First-principles data

Tl₅AlGa₃Hf₃ (F222, no. 22) by r2SCAN -> calculated density 12.01 g cm⁻³, mean NN distance 2.836 Å, unit cell dimension a 5.801 Å, unit-cell edge length b 9.810 Å, lattice parameter c 17.43 Å, mean interatomic distance between aluminum and its 12 nearest neighbouring atoms 3.059 Å
Sc4Mn4Si3Ge (Pm) by r2SCAN -> calculated density 4.538 g cm⁻³, mean NN distance 2.615 Å, unit cell dimension a 6.740 Å, unit-cell edge length b 3.864 Å, lattice parameter c 7.819 Å, β (conventional cell) 90.18 degrees
Li₄OCl₂ (I4/mmm, no. 139) by HSE06 -> calculated density 2.061 g cm⁻³, mean NN distance 2.075 Å, mean interatomic distance between chlorine and its 9 nearest neighbouring atoms 2.691 Å
In₂Al₃NAs₃Sb (Cm, no. 8) by r2SCAN -> calculated density 4.905 g cm⁻³, mean NN distance 2.314 Å, unit cell dimension a 21.21 Å, unit-cell edge length b 3.938 Å, lattice parameter c 5.610 Å, β (conventional cell) 104.2 degrees
BiIr₂AsS₂ (P2₁, no. 4) by HSE06 -> calculated density 11.39 g cm⁻³, mean NN distance 2.404 Å, unit cell dimension a 5.969 Å, unit-cell edge length b 5.970 Å, lattice parameter c 5.999 Å, β (conventional cell) 91.85 degrees
Sn₃TeSeS₂ (P-1, no. 2) by PBEsol -> calculated density 5.458 g cm⁻³, mean NN distance 2.739 Å, unit cell dimension a 7.794 Å, unit-cell edge length b 7.819 Å, lattice parameter c 7.898 Å, mean interatomic distance between tellurium and its 5 nearest neighbouring atoms 3.063 Å
Pt₂RbS₃ (R-3m, no. 166) by HSE06 -> calculated density 6.420 g cm⁻³, mean NN distance 2.528 Å, unit cell dimension a 7.082 Å, lattice parameter c 20.43 Å, mean interatomic distance between sulfur and its 3 nearest neighbouring atoms 2.349 Å
W₂LuYN₆ (C2/c, no. 15) by HSE06 -> calculated density 7.774 g cm⁻³, mean NN distance 1.911 Å, unit cell dimension a 11.18 Å, unit-cell edge length b 9.510 Å, lattice parameter c 6.254 Å, β (conventional cell) 113.1 degrees
RbKNaLiTe2 (Pmm2) by HSE06 -> calculated density 3.323 g cm⁻³, mean NN distance 3.238 Å, mean interatomic distance between potassium and its 9 nearest neighbouring atoms 3.709 Å, mean interatomic distance between rubidium and its 9 nearest neighbouring atoms 3.722 Å
Nb₂N₃ (Pnma, no. 62) by r2SCAN -> calculated density 7.571 g cm⁻³, mean NN distance 2.116 Å, unit cell dimension a 8.230 Å, unit-cell edge length b 2.989 Å, lattice parameter c 8.126 Å, mean interatomic distance between niobium and its 7 nearest neighbouring atoms 2.175 Å [experiment: a = 8.206, b = 2.984, c = 8.133 Å (powder X-ray diffraction, on the paper's own axes)]
HfTe₂Cl₂ (C2/m, no. 12) by r²SCAN+D3(BJ) -> calculated density 6.108 g cm⁻³, mean NN distance 2.606 Å, unit cell dimension a 6.590 Å, unit-cell edge length b 12.74 Å, lattice parameter c 7.259 Å, β (conventional cell) 115.8 degrees
Bi₃SbSeTe₅ (Imm2, no. 44) by r2SCAN -> calculated density 7.421 g cm⁻³, mean NN distance 3.055 Å, unit cell dimension a 4.357 Å, unit-cell edge length b 6.404 Å, lattice parameter c 23.51 Å, mean interatomic distance between antimony and its 6 nearest neighbouring atoms 3.202 Å
SnFeAg₂Se₂S₂ (Pc, no. 7) by PBEsol (remark: not the ground state) -> calculated density 5.398 g cm⁻³, mean NN distance 2.365 Å, unit cell dimension a 6.709 Å, unit-cell edge length b 7.061 Å, lattice parameter c 10.39 Å, β (conventional cell) 130.0 degrees
VNbTa₂O₁₀ (P-4m2, no. 115) by r2SCAN -> calculated density 5.775 g cm⁻³, mean NN distance 1.795 Å, unit cell dimension a 6.937 Å, lattice parameter c 3.978 Å, mean interatomic distance between vanadium and its 4 nearest neighbouring atoms 1.725 Å, mean interatomic distance between niobium and its 4 nearest neighbouring atoms 1.831 Å
normal spinel magnesium orthostannate by HSE06 -> calculated density 4.891 g cm⁻³, mean NN distance 1.996 Å, unit cell dimension a 8.565 Å, mean interatomic distance between tin and its 4 nearest neighbouring atoms 1.963 Å [experiment: density 4.864 g/cm³ (spinel, X-ray density), a = 8.601 Å (spinel)]
GaTa₄Se₄S₄ (F-43m, no. 216) by r2SCAN -> calculated density 7.486 g cm⁻³, mean NN distance 2.406 Å, unit cell dimension a 10.32 Å, nearest-neighbor distance averaged over Se atoms 2.403 Å
Zr2CoNiBi2 (P-4m2) by r2SCAN -> calculated density 9.952 g cm⁻³, mean NN distance 2.671 Å, mean interatomic distance between nickel and its 8 nearest neighbouring atoms 2.699 Å, mean interatomic distance between cobalt and its 8 nearest neighbouring atoms 2.680 Å
Cd₂SeS (Cmmm, no. 65) by PBEsol -> calculated density 5.002 g cm⁻³, mean NN distance 2.547 Å, unit cell dimension a 10.10 Å, unit-cell edge length b 10.42 Å, lattice parameter c 4.238 Å, mean interatomic distance between selenium and its 4 nearest neighbouring atoms 2.637 Å
Bi₂GaZr₃Ta₃ (P-62m, no. 189) by r2SCAN (remark: doubtful: the cell's symmetry or starting geometry may have kept it from a lower structure) -> calculated density 11.45 g cm⁻³, mean NN distance 2.758 Å, unit cell dimension a 7.514 Å, lattice parameter c 3.870 Å, mean interatomic distance between tantalum and its 12 nearest neighbouring atoms 3.066 Å
GaInB₄As₆ (Cm, no. 8) by r2SCAN -> calculated density 5.498 g cm⁻³, mean NN distance 2.157 Å, unit cell dimension a 6.345 Å, unit-cell edge length b 10.89 Å, lattice parameter c 6.344 Å, β (conventional cell) 111.0 degrees
BiSnCsI₄Br₂ (Cc, no. 9) by PBEsol -> calculated density 4.437 g cm⁻³, mean NN distance 3.023 Å, unit cell dimension a 8.072 Å, unit-cell edge length b 12.94 Å, lattice parameter c 16.18 Å, β (conventional cell) 92.35 degrees
Zn₂Ni₂SrBaGe₄ (C222, no. 21) by PBEsol -> calculated density 6.729 g cm⁻³, mean NN distance 2.628 Å, unit cell dimension a 5.981 Å, unit-cell edge length b 10.49 Å, lattice parameter c 6.004 Å, mean interatomic distance between strontium and its 16 nearest neighbouring atoms 3.321 Å
ReVMo₂S₈ (Imm2, no. 44) by r²SCAN+D3(BJ) -> calculated density 5.413 g cm⁻³, mean NN distance 2.370 Å, unit cell dimension a 3.139 Å, unit-cell edge length b 24.59 Å, lattice parameter c 5.448 Å, mean interatomic distance between molybdenum and its 6 nearest neighbouring atoms 2.394 Å
LaLu7Si8O28 (P1) by r2SCAN -> calculated density 6.438 g cm⁻³, mean NN distance 1.731 Å, unit cell dimension a 6.597 Å, unit-cell edge length b 6.617 Å, lattice parameter c 12.03 Å, mean interatomic distance between lutetium and its 7 nearest neighbouring atoms 2.299 Å